Computed values

compound; space group; case; theory; result; experimental value
L12 Fe₃Ni; -; -; r2SCAN; atomic volume 12 Å³ per atom; -
Cr5 Ga1(202̄1) slab; P3̄m1, no. 164; -; r2SCAN; vacuum work function 3.8 eV; -
Ca1 Mn2 O6 Sn1; R3, no. 146; transition: Curie; HSE06 fit to orders, Monte Carlo; HSE06 Curie temperature by total-energy mapping 153 K; -
orthorhombic lanthanum indium oxide; Pnma, no. 62; -; r2SCAN; bulk modulus B_0 159 GPa; -
RbSbTe2; R-3m; -; r2SCAN+rVV10; atomic volume 37 Å³ per atom; -
Ca1 I4 K2; Pbam, no. 55; temperature: 800; PET-MAD; thermal expansion anisotropy (α_max − α_min along the cell axes) from 300 K to 800 K in MD with a universal potential 28.4 10⁻⁶/K; -
C2 Th3 Tl1; P6₃/mmc, no. 194; -; PBEsol; bulk modulus B_0 88 GPa; -
Ni1 O2 Rb2; I4/mmm, no. 139; -; r2SCAN+U; atomic volume 23 Å³ per atom; volume 22.82 Å³/atom (diffraction)
Co1 Ga1 Mn2; Fm3̄m, no. 225; -; PBEsol+DMFT at 600 K with a fixed double counting, paramagnetic; "band gap of the paramagnetic state from DMFT 0.0 eV; largest equal-time local moment along one axis in DMFT 3.43 Bohr magnetons; long-time local moment from DMFT 3.19 Bohr magnetons"; Co1 Ga1 Mn2 (F-43m): band gap 0 eV (metallic, no gap)
C1 S1 Ti3; P6₃mc, no. 186; -; r2SCAN; formation energy from the elements -1.1 eV/atom; -
Al3 Cu1 Pr1; I4mm, no. 107; -; r2SCAN; "tensile strain at maximum stress 20 %; ideal tensile strength along the c axis 14.6 GPa"; -
YBi(PO4)2; I-4m2; -; HSE06; calculated E_g^dir 6.24 eV; -
tetragonal magnesium dihydride; -; -; r2SCAN; formation energy from the elements -0.3 eV/atom; formation enthalpy -76.1 kJ/mol
Ca1 Cu1 O2; Cmmm, no. 65; -; r2SCAN+U; atomic volume 12 Å³ per atom; -
Heusler Rh₂MnPb(110) slab; -; -; r2SCAN; surface energy σ 1.2 J m-2; -
Te3 V2; R3̄c, no. 167; -; r2SCAN+DMFT at 600 K with a fixed double counting; magnetic-ion character at the poorer band edge in DMFT, set to 0 if gapless or if a wide band determines the gap 0.00 %; -